Computed values

| Crystal | Space group | System | Functional | Remark | Result | lab value |
|---|---|---|---|---|---|---|
| cubic Ti₄CN₃ | #221 | +1% uniaxial strain along [110] | GFN1-xTB (tight binding) | - | elastic strain energy 1.031 meV/atom; uniaxial stress σ (positive in tension) 2.908 GPa | - |
| jacutingaite (Pt₂HgSe₃) | - | - | PBEsol | - | density of states within about 0.4 eV of the Fermi energy 0.179 states/eV per atom | - |
| Tl3AsSe3 | R3m | at 1 GPa | MS2 | - | volume 27.6 Å³ per atom | Tl3AsSe3 (R3m) at ambient pressure: volume 28.50 Å³/atom (diffraction) |
| hexagonal Ga₃PAs₂ | #186 | -0.8% biaxial strain in the (10-10) plane | PBE | - | average electron effective mass 0.05 m_0 | - |
| trigonal ordered Mg₀.₂₅Cd₀.₅Zn₀.₂₅O | #156 | - | PBE | - | lattice parameter a 3.440 Å; c lattice constant 11.39 Å; density ρ 5.385 g/cm3; average nearest-neighbor distance ⟨dNN⟩ 2.048 Å; min. Mg–1NN distance 1.965 Å; d_max from Mg to its first coordination shell 2.063 Å | - |
| orthorhombic Ba₂CaHf₃O₉ | #38 | -1.2% uniaxial strain along [100] | PBE | - | volume 14.4 Å³ per atom | - |
| Li2FeCuO4 | I-4m2 | -1.5% uniaxial strain along [001] | PET-OMat-S (machine-learned potential) | - | volume 8.9 Å³ per atom | - |
| InGaAlAs3 | Pmm2 | -0.75% uniaxial strain along [001] | PBEsol | - | average electron effective mass 0.04 m_0 | - |
| rhombohedral ordered Ta₁.₅Nb₁.₅Ge | #155 | -1.5% uniaxial strain along [0001] | PBEsol | - | density of states within about 0.2 eV of the Fermi energy 1.192 states/eV per atom; elastic strain energy 1.879 meV/atom; uniaxial stress σ (positive in tension) -2.359 GPa | - |
| rhombohedral NiCu₄ | #166 | +2.4% uniaxial strain along [0001] | PBEsol | - | lattice parameter a 2.483 Å; c lattice constant 31.46 Å; density ρ 9.282 g/cm3; average nearest-neighbor distance ⟨dNN⟩ 2.483 Å; min. Ni–1NN distance 2.483 Å; d_max from Ni to its first coordination shell 2.510 Å | - |
| tetragonal SrNb₂O₆ | #123 | - | PBEsol | - | density ρ 5.009 g/cm3; average nearest-neighbor distance ⟨dNN⟩ 2.043 Å; lattice parameter a 3.925 Å; c lattice constant 7.952 Å; ⟨d⟩ from the Sr site to its 12 NNs 2.723 Å | SrNb2O6 (monoclinic, P21/c): density 5.11 g/cm³ (298 K) |
| Zn2As3I | C2/c | -0.75% uniaxial strain along [010] | PBE+D3 | - | volume 23.7 Å³ per atom | - |
| ordered AlSe₀.₅S₀.₅ | - | two-dimensional crystal | HSE06 | - | theoretical VBM–CBM gap 2.87 eV | - |
| InAlPSb | P3m1 | - | PET-OMat-S (machine-learned potential) | - | elastic modulus C44 22.03 GPa; ν_VRH 0.293; empirical Vickers hardness estimate 3.655 GPa; longitudinal acoustic velocity (polycrystalline average) 4.354 km/s; polycrystalline transverse sound velocity 2.354 km/s; Debye temperature from elastic wave velocities 257.6 K | - |
| orthorhombic Er₃Ni₂O₇ | #63 | - | PBE+U | - | lattice parameter a 19.29 Å; b lattice parameter 5.504 Å; c lattice constant 5.235 Å | - |
| orthorhombic MoPbS₄ | #65 | - | SCAN | doubtful: it includes the strain energy of another functional's geometry | heat of formation -0.21 eV/atom | - |
| fluorite CaF₂ | - | -0.5% biaxial strain in the (111) plane | GW (G0W0@PBE) | - | theoretical minimum vertical band gap 11.27 eV | unstrained CaF2 (fluorite, Fm-3m): smallest direct gap 11.7 eV (single crystal, Γ15-Γ1 interband transition, above exciton peak, reflection spectra) |
| rhombohedral ordered In₀.₂Ga₀.₈P₀.₂Sb₀.₈ | #160 | - | PBEsol | - | density of states within about 0.2 eV of the Fermi energy 0.070 states/eV per atom | - |
| pyrochlore In₂Ge₂O₇ | - | - | MS2 | - | theoretical minimum vertical band gap 1.355 eV | In2Ge2O7 (C2/m): band gap 4.43 eV |
| trigonal PbSi₃C₂Ge₂ | #156 | - | LDA | - | density of states within about 0.2 eV of the Fermi energy 0.192 states/eV per atom | - |
| Ca3PbF8 | P4/mmm | +1.8% shear strain between [110] and [001] | r2SCAN | - | theoretical VBM–CBM gap 5.02 eV | - |
| rhombohedral TiSn₃S₈ | #166 | +2% uniaxial strain along [11-20] | PET-MAD-S 1.6 (machine-learned potential) | - | elastic strain energy 1.908 meV/atom; uniaxial stress σ (positive in tension) 1.310 GPa | - |
| InCoAu2Sn2 | Immm | - | PBEsol | - | lowest zone-centre optic mode frequency (negative when imaginary) 45.64 cm⁻¹ | - |
| hexagonal AuAlSe₂ | #194 | - | SevenNet-0 (machine-learned potential) | - | lowest zone-centre optic mode frequency (negative when imaginary) 17.76 cm⁻¹ | - |
| hexagonal YFe₆GaGe₅ | #183 | - | PBE | - | volume 14.1 Å³ per atom | - |
| hexagonal Cd₄As₂Se | #187 | - | PET-OMAD-S (machine-learned potential) | - | volume 28.8 Å³ per atom | - |
| CuF2 | - | sheet | PBEsol | - | ionization energy 7.51 eV | - |
| tetragonal YMo₄N₅ | #123 | - | PET-OMAD-S (machine-learned potential) | - | heat of formation -0.20 eV/atom | - |
| AsI3 | R-3 | +2% uniaxial strain along [1-100], other dimensions held | LDA | - | theoretical VBM–CBM gap 2.04 eV | unstrained AsI3 (R-3): band gap 2.54 eV (single crystal, linear extrapolation to 0 K) |
| rhombohedral ordered Sn₀.₅Si₀.₅C | #160 | - | GW (G0W0@PBE) | - | theoretical VBM–CBM gap 1.52 eV | - |
| monoclinic AlB₅N₃Sb₃ | #5 | - | PET-MAD-S 1.6+D3(BJ) (machine-learned potential) | - | heat of formation 0.13 eV/atom | - |
| orthorhombic BaPb₂Ti₃O₉ | #65 | - | revPBE | - | heat of formation -2.52 eV/atom | - |